First-principles data

* Al2RuO5 [No. 164]: DFT-r2SCAN volume 12 Å³ per atom
* Si2O3NH [No. 166]: r2SCAN+rVV10 volume 19 Å³ per atom
* Ag2TaNbTe5 [Fmmm]: r2SCAN+rVV10 volume 27 Å³ per atom
* KNO3 phase IV [No. 62]: DFT-r2SCAN volume 14 Å³ per atom [experiment: volume 15.96 Å³/atom (298 K, diffraction)]
* Na3LiFe4O12 [No. 146]: DFT-r2SCAN volume 11 Å³ per atom
* Sc2Te3 [No. 70]: DFT-r2SCAN volume 30 Å³ per atom [experiment: volume 29.41 Å³/atom (298 K, diffraction)]
* Sr3VSb3 [I-4m2]: DFT-r2SCAN volume 35 Å³ per atom
* NbV7Te8 [No. 164]: r2SCAN+rVV10 volume 23 Å³ per atom
* Cu5GaO4 [No. 164]: DFT-r2SCAN volume 12 Å³ per atom
* Fe2OCl4 [No. 11]: r2SCAN+U+rVV10 volume 20 Å³ per atom
* CuZnP [No. 216], treated as non-magnetic: r2SCAN+rVV10 volume 15 Å³ per atom
* CsRb2As [Fm-3m]: DFT-r2SCAN volume 39 Å³ per atom
* Mg2CoO4 [P4122]: r2SCAN+U volume 10 Å³ per atom
* BaSr3Pt5 [No. 57]: DFT-r2SCAN volume 26 Å³ per atom
* CrRhSn2 [No. 164]: DFT-r2SCAN volume 19 Å³ per atom
* InAlSn3N4 [P3m1]: r2SCAN+rVV10 volume 16 Å³ per atom
* Ca3ZrO5 [No. 58]: DFT-r2SCAN volume 14 Å³ per atom
* NaBaTaTcO6 [No. 216]: DFT-HSE06 volume 13 Å³ per atom
* Mo2Mn3Si [No. 194]: DFT-r2SCAN volume 13 Å³ per atom
* FeScAlCrTe6 [P21]: r2SCAN+rVV10 volume 30 Å³ per atom
* Cu3TaO4 [No. 15]: DFT-r2SCAN volume 13 Å³ per atom
* AgZn5C3 [No. 156]: DFT-r2SCAN volume 13 Å³ per atom
* MnGeO4 [Pmn21]: r2SCAN+U volume 9 Å³ per atom
* CaZr(BO3)2 [No. 148]: DFT-r2SCAN volume 11 Å³ per atom